hexagonal ReB2: theory against experiment

Young's modulus
- calculated, DFT-LDA: 696 GPa
- calculated, r²SCAN: 686 GPa
- calculated, PBE0: 712 GPa
- calculated, r²SCAN+D4: 697 GPa
- calculated, optB88-vdW: 628 GPa
- calculated, r²SCAN+rVV10: 694 GPa
- calculated, HSE: 711 GPa
- calculated, vdW-DF3-opt2: 652 GPa
- calculated, r²SCANh: 706 GPa
- calculated, r²SCAN+D3: 701 GPa
- calculated, GGA-PBEsol: 675 GPa
- calculated, GGA-PBE: 647 GPa
- calculated, PBE+D3: 678 GPa
- calculated, BLYP: 588 GPa
- measured: 642 GPa (polycrystal, 300 K, resonant ultrasound spectroscopy)
- measured: 661 GPa (hexagonal ReB2 type, 295 K, resonant ultrasound spectroscopy)
- measured: 712 GPa

Volume
- calculated, GGA-PBE: 9.163 Å³/atom
- calculated, vdW-DF2: 9.59 Å³/atom
- calculated, GGA-PBEsol: 8.991 Å³/atom
- calculated, LAK: 9.212 Å³/atom
- calculated, DFT-LDA: 8.806 Å³/atom
- calculated, PBE+D3: 8.98 Å³/atom
- calculated, r²SCAN+rVV10: 9.04 Å³/atom
- calculated, revPBE: 9.25 Å³/atom
- calculated, revTPSS: 8.96 Å³/atom
- calculated, optB88-vdW: 9.23 Å³/atom
- calculated, r²SCAN, at 300 K with vibrations: 9.15 Å³/atom
- calculated, HSE: 8.97 Å³/atom
- calculated, PBE0: 8.96 Å³/atom
- calculated, r²SCAN: 9.076 Å³/atom
- measured: 9.08 Å³/atom (diffraction)